Computed values

Q: What does HSE06+D3 give for Tl2AgSeBr (Pnma)?
A: The magnetization M is 0.00 μB per atom.

Task: estimate the r²SCAN+rVV10 result for hexagonal LaBr3.
Answer: formation enthalpy -2.30 eV per atom
Experiment gives LaBr3 (P63/m) a formation enthalpy of -907.3 kJ/mol (powder, 298.15 K, solution calorimetry in HCl).

Q: What does DFT-r2SCAN give for Si: silicon with 1 B and 1 C added, in charge state +1, structure 2ae84d?
A: The relative energy (starting structure = 0) is -2.45 eV.

Task: estimate the HSE06, with the vacuum from r²SCAN result for a (0001) slab of delafossite CuAlO2 (R-3m).
Answer: IP_HSE06 3.70 eV and HSE06 electron affinity 0.23 eV

Task: estimate the DFT-PBEsol result for Y2Ru2SnC (yttrium ruthenium tin carbide) (Immm).
Answer: calculated density 7.17 g/cc and DOS(EF) 0.31 per eV per atom

Task: estimate the r²SCAN+U result for SrLaNi2O6 (strontium lanthanum nickel oxide) (R32).
Answer: formation enthalpy -2.12 eV per atom

Task: estimate the DFT-r2SCAN result for ScNi2Zn (Fm-3m).
Answer: magnetization M 0.00 μB per atom

Task: estimate the DFT-r2SCAN result for RbAcMo2O8 (rubidium actinium molybdenum oxide) (I4/m).
Answer: V/N 17.3 Å3/atom

Task: estimate the DFT-r2SCAN result for KLiY2O4 (R-3m).
Answer: V/N 14.1 Å3/atom

Task: estimate the r²SCAN+U result for Sr2CuFeO5 (Pmmm).
Answer: formation enthalpy -2.14 eV per atom

Task: estimate the DFT-r2SCAN result for CaLuPd2 (Fm-3m).
Answer: calculated density 8.68 g/cc, ΔE vs. competing phases 52 meV atom⁻¹, cohesion energy 4.44 eV per atom and DOS(EF) 0.47 per eV per atom

Task: estimate the DFT-PBE result for a (211) slab of LuPt intermetallic (Pm-3m).
Answer: E_vac − EF 3.35 eV

Task: estimate the DFT-r2SCAN result for K7LiSc8Cl16F16 (Fmm2) (spin polarization neglected).
Answer: formation enthalpy -3.19 eV per atom

Task: estimate the r²SCAN+rVV10 result for CaBiO2Cl (R-3m).
Answer: calculated density 5.07 g/cc, ΔE vs. competing phases 186 meV atom⁻¹ and cohesion energy 4.46 eV per atom

Task: estimate the DFT-r2SCAN result for a (201) slab of La2MgNi2 intermetallic (P4/mbm) (spin polarization neglected).
Answer: surface energy σ 0.92 J/m2

Q: What does DFT-r2SCAN give for Ti4Al2CN (P-3m1)?
A: The formation enthalpy is -1.03 eV per atom.

Q: What does DFT-PBE give for a (100) slab of Y2Fe intermetallic (I4/mcm) (spin polarization neglected)?
A: The surface energy σ is 0.73 J/m2.

Task: estimate the DFT-r2SCAN result for a (001) slab of La4NiN (lanthanum nickel nitride) (C2/m) (spin polarization neglected).
Answer: E_vac − EF 2.74 eV

Task: estimate the r²SCAN+rVV10 result for GdIBrCl (Cmc21).
Answer: V/N 30.2 Å3/atom

Task: estimate the DFT-r2SCAN result for L21 Pd2MnGe.
Answer: highest magnetic moment on any atom 4.11 μB, magnetization 0.85 T, magnitude of the spin polarisation P at the Fermi energy 6 % and E(lowest non-FM order) − E(FM) 29 meV per magnetic atom
In experiments on it, the saturation moment per atom is 0.8 μB (L2_1, additional phase present).

Task: estimate the r²SCAN result for 400 °C-annealed CdTe with a ZnTe content of 50% and phosphorus doping of 10^19 cm⁻³ (growth conditions: 750 °C, anion share 0.15, 10^0 bar hydrogen).
Answer: log₁₀ of the free-hole density nh in cm⁻³ 19.00, acceptor ionization energy 0.0472 eV, base-10 logarithm of the compensating charge per cubic centimeter 14.5 and supersaturation Δμ -0.382 eV

Task: estimate the DFT-r2SCAN result for Sr2AgO2Cl (R-3m).
Answer: r2SCAN electronic dielectric constant 3.50

Q: What does DFT-r2SCAN give for Na3CuF4 (P-3m1)?
A: The formation enthalpy is -2.51 eV per atom.

Task: estimate the PBE result for HfN on nitride planes Al·Al·Al·Al·Al·Al·Al·Al·Al·Al on GaN at −2% strain, Al in channel plane 4 (remark: planes in order from the GaN).
Answer: sheet carrier density 27.2 10¹²/cm², average potential barrier height 1.20 eV, minimum buckling height of the nitride planes 0.60 Å, 2DEG depth 15.1 Å and sub-band separation 0.286 eV

Q: What does DFT-r2SCAN give for Ti4Cd5N3 (R3m)?
A: The ⟨γ⟩_Wulff is 0.66 J/m2, the largest {hkl} Wulff area fraction is 57 %, the flatness of the minimum-surface-energy crystal shape is 2.87, the equilibrium crystal shape (ECS) elongation is 1, the degree of sphericity of the equilibrium crystal habit is 0.71 and the ΔEf (5 nm particle) is -0.917 eV per atom.

Task: estimate the DFT-r2SCAN result for Hf2Si (hafnium silicide) (I4/mcm).
Answer: calculated band gap Eg 0.00 eV

Task: estimate the RPBE result for a (10-10) slab of gamma-MoC (P-6m2).
Answer: dissociative adsorption barrier of gas-phase N2 (RPBE) 0.40 eV, RPBE energy barrier for N2 dissociation from the molecularly adsorbed state 1.27 eV, transition-state energy ETS for dissociative adsorption of N2 with the RPBE functional 0.40 eV, DFT-RPBE adsorption energy Ead of molecularly adsorbed N2 -0.86 eV and final-state energy EFS for N2 dissociation (adjacent fragments, RPBE) -0.77 eV

Task: estimate the DFT-r2SCAN result for a neutral Si vacancy (VSi) in phenakite (Be2SiO4) (Si-rich conditions).
Answer: E_form 14.35 eV

Task: estimate the r²SCAN+rVV10 result for a (100) slab of ThPtGe2Si (I4mm).
Answer: surface energy σ 1.05 J/m2

Q: What does r²SCAN+rVV10 give for alpha-La2S3?
A: The magnetization M is 0.00 μB per atom.

Task: estimate the PET-MAD result for a (11-21) slab of LuIrIn intermetallic (P-62m).
Answer: MLIP molecular adsorption energy of CH4 (MLIP-relaxed structures) -0.37 eV and CH4 dissociation final-state energy EFS (adjacent fragments, ML potential energies and geometries) -0.11 eV

Q: What does r²SCAN+rVV10 give for RaCaSbH (P4/nmm)?
A: The formation enthalpy is -1.00 eV per atom.